{"compound": "Ga4TeSeS2", "space_group": "#156", "method": "PBE+D3(BJ)", "V/N [Å³/atom]": 24.3}
{"compound": "W2MoGeSi5", "space_group": "#8", "method": "r2SCAN", "V/N [Å³/atom]": 13.7}
{"compound": "ZrPtSi", "space_group": "#62", "system": "+3% biaxial strain parallel to (001), zero out-of-plane strain", "method": "MACE-MPA-0 (machine-learned potential)", "remark": "without LO-TO splitting", "highest-frequency Γ mode without LO–TO splitting [cm-1]": 299}
{"compound": "HfWAlC", "space_group": "#187", "system": "pressurized to 8 GPa", "method": "PET-OMat-S (machine-learned potential)", "V/N [Å³/atom]": 14.2}
{"compound": "rutile PtO2", "space_group": "P42/mnm", "method": "LDA", "density of states within about 0.2 eV of the Fermi energy [states/eV per atom]": 0.504}
{"compound": "AlSb", "system": "ε_[001] = +3%, uniaxial", "method": "GW (G0W0@PBE)", "calculated lowest direct bandgap [eV]": 2.161, "observed": "unstrained AlSb (F-43m): smallest direct gap 2.22 eV (300 K)"}
{"compound": "Sc2Hg3Sb4", "space_group": "P-43m", "system": "at 1 GPa", "method": "r2SCAN+rVV10", "calculated lowest direct bandgap [eV]": 0.752}
{"compound": "Al3NSb2", "space_group": "P3m1", "method": "PET-OMat-S (machine-learned potential)", "V/N [Å³/atom]": 23.2}
{"compound": "Ge4S2SeTe", "space_group": "Pm", "system": "+2% biaxial strain in the (001) plane, other dimensions held", "method": "LDA", "directional harmonic mean hole mass ⟨1/mh*⟩⁻¹ [m0]": 0.370, "average in-plane stress (σxx + σyy)/2 (tensile > 0) [GPa]": 2.007}
{"compound": "ilmenite-type ZnTiO3", "method": "r2SCAN", "directional harmonic mean hole mass ⟨1/mh*⟩⁻¹ [m0]": 1.454}
{"compound": "TaNbC2", "space_group": "Pmma", "system": "on the lattice of TaNbN2", "method": "SevenNet-l3i5 (machine-learned potential)", "G_Hill [GPa]": 167.5, "polycrystalline Young's modulus (Hill) [GPa]": 433.1, "polycrystalline Poisson's ratio ν (Hill average)": 0.293, "longitudinal sound velocity vl (polycrystalline) [km/s]": 7.093, "speed of sound (shear waves, polycrystal) [km/s]": 3.837, "elastic-constant Debye temperature TD [K]": 575.5}
{"compound": "rock-salt PbSe", "space_group": "Fm-3m", "method": "r2SCAN+rVV10", "remark": "without LO-TO splitting", "highest-frequency Γ mode without LO–TO splitting [cm-1]": 53, "observed": "zone-centre TO phonon 5.4 meV (far-infrared reflection)"}
{"compound": "Rb2PdCl4", "space_group": "P4/mmm", "system": "+2.4% biaxial strain in the (001) plane", "method": "PBE", "strain energy per atom [meV/atom]": 1.470, "average in-plane stress (σxx + σyy)/2 (tensile > 0) [GPa]": 0.482}
{"compound": "TlTi5S8", "space_group": "#12", "system": "biaxially strained by -1.2% in the (001) plane", "method": "GFN1-xTB (tight binding)", "density of states within about 0.4 eV of the Fermi energy [states/eV per atom]": 2.150, "strain energy per atom [meV/atom]": 1.035, "average in-plane stress (σxx + σyy)/2 (tensile > 0) [GPa]": -1.130}
{"compound": "Li2InPb", "space_group": "Fm-3m", "method": "LDA", "V/N [Å³/atom]": 19.4}
{"compound": "TaOsAgZn", "space_group": "#99", "system": "pressurized to 8 GPa", "method": "PBE", "density of states within about 0.2 eV of the Fermi energy [states/eV per atom]": 0.492, "average Fermi velocity [10⁵ m/s]": 4.099}
{"compound": "alpha-Ti", "system": "applied [0001]–[1-100] shear of +5.4%", "method": "GFN1-xTB (tight binding)", "strain energy per atom [meV/atom]": 7.478, "τ_shear [GPa]": 2.451}
{"compound": "anatase TiO2", "space_group": "I41/amd", "system": "+3% biaxial strain in the (001) plane", "method": "r2SCAN", "remark": "without LO-TO splitting", "highest-frequency Γ mode without LO–TO splitting [cm-1]": 569, "observed": "unstrained TiO2 (anatase, I41/amd): highest zone-centre phonon 639 cm⁻¹ (powder, Raman)"}
{"compound": "Pb2HgGa2O6", "space_group": "#166", "method": "PBEsol", "V/N [Å³/atom]": 16.8}
{"compound": "BaCu2Se2", "space_group": "#139", "method": "HSE06", "calculated band gap Eg [eV]": 1.11, "observed": "BaCu2Se2 (Pnma): optical gap 1.8 eV (roughly, at room temperature, by optical transmission and diffuse reflectance, on a polycrystal)"}
{"compound": "CuBiO2", "space_group": "#166", "method": "PBE", "V/N [Å³/atom]": 13.6}
{"compound": "Si5C3Ge2", "space_group": "#156", "method": "optB88-vdW", "density of states within about 0.2 eV of the Fermi energy [states/eV per atom]": 0.220}
{"compound": "Ca2TiPbO6", "space_group": "#225", "method": "PBEsol", "calculated lowest direct bandgap [eV]": 2.272}
{"compound": "MgZn2Se3", "space_group": "#156", "method": "PBEsol", "average electron effective mass [m0]": 0.11}